DFT results

Formula, Space group, Case, observed, Method, Volume [Å3/atom]
In3AlO6, R3, -1.6% biaxial strain in the (0001) plane, -, SevenNet-l3i5 (machine-learned potential), 11.7
Mo3CrN4, P-3m1, -1.6% uniaxial strain along [1-100], -, MACE-MPA-0 (machine-learned potential), 9.6
Pb2GeSn, P3m1, -, -, PBE, 35.0
galena (lead sulphide), -, -, volume 26.15 Å³/atom (diffraction), PBE, 27.0
zinc indium selenide (ZnIn2Se4), Fmm2, -, ZnIn2Se4 (I-4): volume 26.60 Å³/atom (diffraction), PBE+D3(BJ), 27.1
Sn3PtS8, R-3m, "(0001) biaxial strain, ε = +0.8%", -, vdW-DF, 25.5
Cd5ZnSSe5, Cm, uniaxially strained by +1.2% along [010], -, Stillinger-Weber (force field), 26.5
Fe6CoPt, P4/mmm, -, -, PBEsol, 11.8
BaPbHfZrO6, Pmmm, +1.5% biaxial strain in the (001) plane, -, PBEsol, 14.6
InAl2PAs2, Imm2, -, -, GFN1-xTB (tight binding), 22.8
RbVMnO6, Imma, -, -, SevenNet-0 (machine-learned potential), 14.1
LiCaP, P-62m, "(0001) biaxial strain, ε = +2%", -, PET-OMAD-S+D3(BJ) (machine-learned potential), 18.3
NbVS3Te, P3m1, -, -, LDA, 18.8
ordered MnS0.5Te0.5, P3m1, P = 1.5 GPa, -, PET-OMat-S (machine-learned potential), 25.4
WMoP2Cl2, P-6m2, -, -, PBE+D3(BJ), 16.8
K2PtCl4, P4/mmm, -, volume 29.23 Å³/atom (diffraction), PET-OMat-S+D3(BJ) (machine-learned potential), 28.6
ordered Hf0.25Zr0.75O2, P-4m2, uniaxially strained by +0.8% along [110], -, PBE, 11.5
Sr2TiN2Br2, I4/mmm, -, -, PET-OMAD-S (machine-learned potential), 19.6
RuMoN2, R-3m, -, -, PET-OMat-S (machine-learned potential), 9.8
YAgOS, I-4m2, P = 4 GPa, -, PET-MAD-S 1.6 (machine-learned potential), 17.2
Ruddlesden-Popper Ba2SnO4, I4/mmm, -1.5% biaxial strain in the (110) plane, unstrained Ba2SnO4 (I4/mmm): volume 16.17 Å³/atom (diffraction), MACE-MPA-0 (machine-learned potential), 16.7
GaNbC2, P63mc, -, -, PET-OMAD-S (machine-learned potential), 13.2
PbSrSb4O12, P-31m, -, -, SevenNet-l3i5 (machine-learned potential), 15.2
PdPtS2, Pmm2, -, -, PBE, 19.2